Calculated properties

| Formula | Space group | System | Functional | Remark | Result | experimental value |
|---|---|---|---|---|---|---|
| monoclinic Co6PtNi | C2/m | -2.4% uniaxial strain along [100] | PET-OMat-S (machine-learned potential) | - | strain energy 4.148 meV per atom; σ (uniaxial, tension positive) -4.770 GPa | - |
| orthorhombic ordered Ba0.5Sr1.5Cd2Bi2S | Amm2 | at 1.5 GPa | AM05 | doubtful | average DOS within approximately ±0.4 eV of the Fermi level 0.335 states/eV per atom | - |
| rhombohedral Zn2SbTi3O8 | R-3m | +1% biaxial strain in the (10-10) plane | LDA | - | average DOS within approximately ±0.4 eV of the Fermi level 0.359 states/eV per atom | - |
| monoclinic ordered KSnAs0.5Sb0.25P0.25 | Cm | - | PET-OMat-S (machine-learned potential) | without LO-TO splitting | highest Γ-point phonon frequency 263 cm^-1 | - |
| cubic ordered Nb3Al0.5Ga0.5 | Pm-3 | - | PBEsol | - | E_f -0.2 eV atom⁻¹ | - |
| monoclinic gold(III) chloride | P2_1/c | +2% biaxial strain in the (001) plane | r2SCAN+D3(BJ) | - | cell volume per atom 26 Å3/atom | unstrained AuCl3 (P21/c): volume 26.81 Å³/atom (diffraction) |
| monoclinic C6HCl2N3O6 | C2 | at 1.5 GPa | HSE06+D3 | - | cell length a 9.826 Å; cell parameter along the b axis 7.817 Å; unit-cell parameter c 6.004 Å; theoretical density 2.069 g/cm³; ⟨d_NN⟩ 1.300 Å; Cl-site bond distance averaged over the first neighbor shell 1.681 Å | - |
| monoclinic iridium pernitride | P2_1/c | -2.25% biaxial strain in the (100) plane, other dimensions held | r2SCAN | doubtful: two programs disagree under PBEsol | strain energy 31.57 meV per atom | - |